Q: What does r2SCAN meta-GGA give for Cr3Si-type PtNb3?
A: The lattice constant a is 5.168 Å, the density is 11.40 g/cm³, the mean distance to the nearest neighbour is 2.660 Å and the mean distance from Pt to its 12 nearest neighbours is 2.889 Å.
Experimentally, it has a = 5.155 Å and a density of 11.5 g/cm³.

Task: estimate the r2SCAN meta-GGA result for cubic K2CsSb.
Answer: lattice constant a 8.647 Å, density 3.420 g/cm³, mean distance to the nearest neighbour 3.744 Å, shortest distance from K to its first shell of neighbours 3.744 Å and longest distance from K to its first shell of neighbours 3.744 Å
In experiments on it, a = 8.61 Å (DO3 type, cubic).

Task: estimate the r2SCAN meta-GGA result for ZrTiAg intermetallic (I4mm, #107).
Answer: lattice constant a 3.124 Å, lattice constant c 11.77 Å, density 7.138 g/cm³ and mean distance to the nearest neighbour 2.869 Å

Q: What does DFT (PBEsol) give for Ga2Au2SSe3 (C2, #5)?
A: The lattice constant a is 12.21 Å, the lattice constant b is 5.842 Å, the lattice constant c is 5.775 Å, the density is 7.303 g/cm³, the mean distance to the nearest neighbour is 2.387 Å and the β of the conventional cell is 117.6 °.

Task: estimate the r2SCAN meta-GGA result for Fe7Al2 intermetallic (P-3m1, #164) (at 9 GPa).
Answer: lattice constant a 4.027 Å, lattice constant c 7.338 Å, density 7.170 g/cm³, mean distance to the nearest neighbour 2.407 Å, shortest distance from Fe to its first shell of neighbours 2.359 Å and longest distance from Fe to its first shell of neighbours 2.867 Å

Task: estimate the r2SCAN meta-GGA result for Y2ScInN4 (I4/mmm) (at 3 GPa).
Answer: lattice constant a 4.727 Å, lattice constant c 9.489 Å, density 6.166 g/cm³, mean distance to the nearest neighbour 2.317 Å, shortest distance from N to its first shell of neighbours 2.237 Å and longest distance from N to its first shell of neighbours 2.508 Å

Task: estimate the HSE06+D3 result for hafnium tin sulfide (HfSnS4) (P3m1, #156).
Answer: lattice constant a 3.632 Å, lattice constant c 12.16 Å, density 5.083 g/cm³, mean distance to the nearest neighbour 2.544 Å, shortest distance from S to its first shell of neighbours 2.536 Å and longest distance from S to its first shell of neighbours 2.553 Å

Task: estimate the r2SCAN meta-GGA result for ScIn2N3 (Imm2).
Answer: lattice constant a 3.520 Å, lattice constant b 10.52 Å, lattice constant c 4.946 Å, density 5.740 g/cm³ and mean distance to the nearest neighbour 2.125 Å

Task: estimate the r2SCAN meta-GGA result for aluminum gallium oxide (Al3GaO6) (Pc, #7) (+1% uniaxial strain along [010]).
Answer: lattice constant a 4.842 Å, lattice constant b 5.028 Å, lattice constant c 8.561 Å, density 4.755 g/cm³, mean distance to the nearest neighbour 1.876 Å and shortest distance from O to its first shell of neighbours 1.857 Å

Task: estimate the r2SCAN meta-GGA result for Au5Sn intermetallic (R32, #155) (-0.75% uniaxial strain along [0001]).
Answer: lattice constant a 5.145 Å, lattice constant c 14.41 Å, density 16.63 g/cm³, mean distance to the nearest neighbour 2.928 Å, shortest distance from Sn to its first shell of neighbours 2.960 Å and longest distance from Sn to its first shell of neighbours 2.971 Å
Measurements on unstrained Au5Sn (ζ', R32) find a density of 16300 kg/m³. Measurements on unstrained Au5Sn (R32) find a = 5.092, c = 14.333 Å (diffraction).

Q: What does r2SCAN meta-GGA give for Zn4HgSTe4 (R3m, #160) (+0.5% uniaxial strain along [1-100])?
A: The lattice constant a is 4.301 Å, the lattice constant c is 52.71 Å, the density is 5.948 g/cm³, the mean distance to the nearest neighbour is 2.577 Å, the shortest distance from Te to its first shell of neighbours is 2.630 Å and the longest distance from Te to its first shell of neighbours is 2.781 Å.

Task: estimate the r2SCAN meta-GGA result for Ti5Ru3 intermetallic (P4/mmm, #123).
Answer: lattice constant a 3.071 Å, lattice constant c 12.67 Å, density 7.536 g/cm³ and mean distance to the nearest neighbour 2.643 Å

Q: What does r2SCAN meta-GGA give for Sn2HfGeO8 (Cmm2, #35)?
A: The lattice constant a is 6.622 Å, the lattice constant b is 6.660 Å, the lattice constant c is 6.258 Å, the density is 7.420 g/cm³ and the mean distance to the nearest neighbour is 1.970 Å.

Q: What does r2SCAN meta-GGA give for Rh2LaB2O (I4/mmm, #139)?
A: The lattice constant a is 3.886 Å, the lattice constant c is 10.07 Å, the density is 8.348 g/cm³, the mean distance to the nearest neighbour is 1.952 Å, the shortest distance from O to its first shell of neighbours is 1.538 Å and the longest distance from O to its first shell of neighbours is 1.538 Å.

Q: What does r2SCAN meta-GGA give for molybdenum arsenide (MoAs2) (C2/m, #12) (+3% uniaxial strain along [001])?
A: The lattice constant a is 9.085 Å, the lattice constant b is 3.300 Å, the lattice constant c is 7.970 Å, the density is 7.910 g/cm³, the mean distance to the nearest neighbour is 2.538 Å and the shortest distance from Mo to its first shell of neighbours is 2.581 Å.
In experiments on MoAs2 (monoclinic OsGe2-type, C2/m), a = 9.062, b = 3.296, c = 7.715 Å (C12/m1 setting, powder XRD, on the paper's own axes).

Task: estimate the r2SCAN meta-GGA result for Y6C2NO3 (C2/m, #12).
Answer: lattice constant a 6.037 Å, lattice constant b 10.46 Å, lattice constant c 6.013 Å, density 5.749 g/cm³, mean distance to the nearest neighbour 2.446 Å and β of the conventional cell 109.5 °

Task: estimate the DFT (PBEsol) result for manganese oxide (MnO2) (Pnnm, #58).
Answer: lattice constant a 4.332 Å, lattice constant b 4.417 Å, lattice constant c 2.832 Å, density 5.328 g/cm³ and mean distance to the nearest neighbour 1.867 Å
Experimentally, MnO2 (tetragonal, P42/mnm) has a density of 5.08 g/cm³ (298 K).

Q: What does HSE06 hybrid DFT give for AlIn4P4As (Imm2, #44) (+3% biaxial strain in the (010) plane)?
A: The lattice constant a is 4.256 Å, the lattice constant b is 4.070 Å, the lattice constant c is 30.18 Å, the density is 4.351 g/cm³, the mean distance to the nearest neighbour is 2.545 Å and the shortest distance from Al to its first shell of neighbours is 2.480 Å.

Task: estimate the r2SCAN+rVV10 result for r-BN (R3m, #160) (-1.5% uniaxial strain along [11-20]).
Answer: lattice constant a 2.499 Å, lattice constant c 9.676 Å, density 2.385 g/cm³, mean distance to the nearest neighbour 1.432 Å, shortest distance from B to its first shell of neighbours 1.432 Å and longest distance from B to its first shell of neighbours 1.444 Å
As measured, unstrained BN (r-BN, R3m) has a = 2.504, c = 10.01 Å and a density of 2.29 g/cm³.

Task: estimate the DFT (PBEsol) result for LT-PtTiGe.
Answer: lattice constant a 5.918 Å, density 10.11 g/cm³, mean distance to the nearest neighbour 2.563 Å and mean distance from Pt to its 8 nearest neighbours 2.563 Å
Measurements on PtTiGe (F-43m) find a = 5.935 Å (powder, diffraction).

Task: estimate the r2SCAN meta-GGA result for Ta2W2Ru intermetallic (I4/mmm, #139).
Answer: lattice constant a 3.184 Å, lattice constant c 16.00 Å, density 17.02 g/cm³ and mean distance to the nearest neighbour 2.742 Å

Q: What does r2SCAN meta-GGA give for CaZnSn intermetallic (P6_3mc, #186)?
A: The lattice constant a is 4.645 Å, the lattice constant c is 7.577 Å, the density is 5.259 g/cm³, the mean distance to the nearest neighbour is 2.859 Å, the shortest distance from Sn to its first shell of neighbours is 2.770 Å and the longest distance from Sn to its first shell of neighbours is 3.419 Å.
In experiments on CaZnSn (P63mc), a = 4.621, c = 7.643 Å.

Q: What does r2SCAN meta-GGA give for La2AgSi (Pmmm)?
A: The lattice constant a is 3.549 Å, the lattice constant b is 3.964 Å, the lattice constant c is 7.540 Å, the density is 6.478 g/cm³ and the mean distance to the nearest neighbour is 3.221 Å.

Q: What does HSE06+D3 give for CSe2 (Cmce, #64) (remark: doubtful: two programs disagree under rVV10)?
A: The lattice constant a is 7.000 Å and the lattice constant b is 5.978 Å.

Q: What does HSE06 hybrid DFT give for ilmenite-type ZnSiO3 (R-3) (-0.75% uniaxial strain along [1-100])?
A: The lattice constant a is 4.721 Å, the lattice constant c is 13.83 Å, the density is 5.252 g/cm³, the mean distance to the nearest neighbour is 1.807 Å, the shortest distance from Si to its first shell of neighbours is 1.764 Å and the longest distance from Si to its first shell of neighbours is 1.808 Å.
Experimentally, unstrained ZnSiO3 (ilmenite, R-3) has a = 4.746, c = 13.757 Å and a density of 5.253 g/cm³ (X-ray density, powder X-ray diffraction).

Q: What does r2SCAN meta-GGA give for MgIr3 intermetallic (Imm2, #44) (-1.5% biaxial strain in the (001) plane)?
A: The lattice constant a is 2.707 Å, the lattice constant b is 8.670 Å, the lattice constant c is 4.814 Å, the density is 17.66 g/cm³, the mean distance to the nearest neighbour is 2.643 Å and the shortest distance from Mg to its first shell of neighbours is 2.636 Å.

Task: estimate the r2SCAN meta-GGA result for copper tin germanide (Cu10SnGe) (C2/m, #12) (at 3 GPa).
Answer: lattice constant a 7.573 Å, lattice constant b 7.569 Å, lattice constant c 5.505 Å, density 9.255 g/cm³, mean distance to the nearest neighbour 2.514 Å and shortest distance from Sn to its first shell of neighbours 2.606 Å

Task: estimate the r2SCAN meta-GGA result for wurtzite AlN (P63mc).
Answer: lattice constant a 3.105 Å, lattice constant c 4.975 Å, density 3.277 g/cm³, mean distance to the nearest neighbour 1.887 Å and mean distance from N to its 4 nearest neighbours 1.890 Å
When it is measured, a = 3.112, c = 4.98 Å and the density is 3230 kg/m³ (wurtzite, 300 K).

Task: estimate the r2SCAN meta-GGA result for InTaSe4 (P2/c) (-1% uniaxial strain along [100]).
Answer: lattice constant a 5.910 Å, lattice constant b 7.712 Å, lattice constant c 6.551 Å, density 6.811 g/cm³, mean distance to the nearest neighbour 2.558 Å and shortest distance from In to its first shell of neighbours 2.671 Å

Q: What does r2SCAN meta-GGA give for scandium silver sulfide (ScAgS2) (P3m1, #156)?
A: The lattice constant a is 3.783 Å, the lattice constant c is 6.743 Å, the density is 4.310 g/cm³ and the mean distance to the nearest neighbour is 2.510 Å.

Q: What does r2SCAN meta-GGA give for SrAuIn2Ge (I4mm) (-0.5% uniaxial strain along [110])?
A: The lattice constant a is 4.545 Å, the lattice constant c is 11.89 Å, the density is 7.935 g/cm³, the mean distance to the nearest neighbour is 2.810 Å, the shortest distance from Au to its first shell of neighbours is 2.519 Å and the longest distance from Au to its first shell of neighbours is 2.799 Å.

Q: What does r2SCAN meta-GGA give for NbCu2 intermetallic (P6/mmm, #191) (at 12 GPa)?
A: The lattice constant a is 4.175 Å, the lattice constant c is 2.539 Å, the density is 9.534 g/cm³, the mean distance to the nearest neighbour is 2.453 Å and the mean distance from the Cu site to its 11 nearest neighbours is 2.605 Å.